According to DFT-r2SCAN, the (10-11) surface of YScO3 (R-3) (4.5 Å film) has an ionization potential of 4.1 eV.
According to HISS, a (100) slab of NbK2FrO4 (I-42m) (16.2 Å thin film) has an ionization potential of 6.9 eV.
At the DFT-PBEsol level, a (010) slab of Ga2Si2O7 (P2_1/c) (4.7 Å thin film) shows an ionization potential of 7.5 eV.
At the rVV10 level, a sheet of LaTlI (P-3m1) (2 layers) shows an ionization potential of 4.2 eV.
According to WC, a (11-20) slab of Ba2H3I (P-3m1) (11.1 Å thin film) has an ionization potential of 3.6 eV.
According to N12-SX, a sheet of YInSe3 (P3m1) (1 layer) (remark: doubtful) has an ionization potential of 7.3 eV.
When SrZn2P2 (P-3m1) is measured, the ionisation energy is 5 eV (powder, photoelectron yield spectroscopy). According to r2SCAN+D4, the (101) surface of SrZn2P2 (I4/mmm) (11.2 Å film) has an ionization potential of 4.9 eV.
According to rVV10, a nanosheet of NpSeO5 (P2_1/m) (1-layer-thick film) has an ionization potential of 6.0 eV.
At the DFT-r2SCAN level, a (100) slab of SnPb4Se2Te3 (I4mm) (6.7 Å thin film) shows an ionization potential of 4.4 eV.
According to DFT-r2SCAN, a (010) slab of Ca5SrO6 (C2/m) (10.3 Å thin film) has an ionization potential of 3.8 eV.
According to vdW-DF2, a (001) slab of BaSiTe3 (P-1) (7.9 Å thin film) has an ionization potential of 5.4 eV.
According to DFT-HSE06, a (110) slab of monoclinic lanthanum niobate (4.9 Å thin film) has an ionization potential of 7.8 eV.
According to DFT (LDA), a (11-20) slab of ScRbS2 (R-3m) (11.4 Å thin film) has an ionization potential of 4.6 eV.
At the rVV10 level, a nanosheet of NbTlOBr4 (C2) (2 monolayers) shows an ionization potential of 6.7 eV.
According to r2SCAN+rVV10, a (001) slab of MoNaF6 (Fm-3m) (4.2 Å thin film) has an ionization potential of 5.9 eV.
At the DFT-HSE06 level, the (100) surface of CaAlSiN3 (P21) (14.7 Å film) shows an ionization potential of 4.3 eV.